Calculated properties

r2SCAN+rVV10 gives SrSO₄ (Cmcm, No. 63) a mass density of 3.56 g cm⁻³, a signed distance to the hull of all other phases (positive above) of 22 meV per atom and an E_coh of 5.20 eV per atom. As measured, SrSO4 (α, rhombic, Pnma) has a density of 3.96 g/cm³ (293 K). DFT-r2SCAN predicts that B33 ZrNi (Cmcm) has a cell volume per atom of 17 Å³ per atom. In experiments on it, the volume is 16.65 Å³/atom (diffraction). DD-r2SCANH with spin-orbit coupling gives BaBiBS4 (C2/m) an energy by which the lowest direct gap exceeds the band gap with the DD-r2SCANH functional of 0.20 eV. DFT-r2SCAN predicts that Ir₅Ni₃Na₄B₈ (P2, No. 3) has a cell volume per atom of 13 Å³ per atom.